Simulation summary

| Crystal | Space group | Case | Theory | Remark | Result | expt. |
|---|---|---|---|---|---|---|
| L12 TiPd3 | - | -1.2% strain applied along the [111] axis | DFT (r2SCAN) | - | a-axis lattice constant 3.891 Å; density 10.35 g/cm³; average distance from each atom to its closest neighbor 2.737 Å; smallest first-neighbour distance of titanium 2.737 Å; longest Ti–neighbour distance in the first coordination sphere 2.765 Å; average strain perpendicular to the loading direction 0.314 % | unstrained TiPd3 (Pm-3m): a = 3.82 Å (diffraction) |
| Cd2Hg2SeTe3 | P3m1 | - | hybrid DFT (HSE06) | - | calculated minimum direct energy gap 0.327 eV | - |
| Al4P3Bi | I-42m | - | DFT (PBEsol) | - | lowest optical phonon frequency at Γ (imaginary shown as negative) 84.77 cm-1 | - |
| SmRuGe | P4/nmm | - | PET-OMat-S (machine-learned potential) | - | E_form -0.68 eV/atom | - |
| PbMgZnSe3 | P3m1 | - | DFT (r2SCAN) | - | conduction-band effective mass 0.63 m0 | - |
| Sc3Rh2Pt | P4/mmm | - | DFT-LDA | doubtful: the k-mesh, or the interpolation on it, may be too coarse | density of states within about 0.2 eV of the Fermi energy 0.487 states/eV per atom | - |
| stannite Cu2ZnSiS4 | I-42m | -1.6% biaxial strain in the (110) plane | DFT (r2SCAN) | - | median energy of optical excitations 6.091 eV; E(ε) − E(0) 4.836 meV atom⁻¹; average in-plane stress (σ_xx + σ_yy)/2 (tensile > 0) -2.631 GPa | - |
| ZrMn6GaSi5 | P-6m2 | - | hybrid DFT (HSE06) | doubtful | volume per atom 15.3 Å³ per atom | - |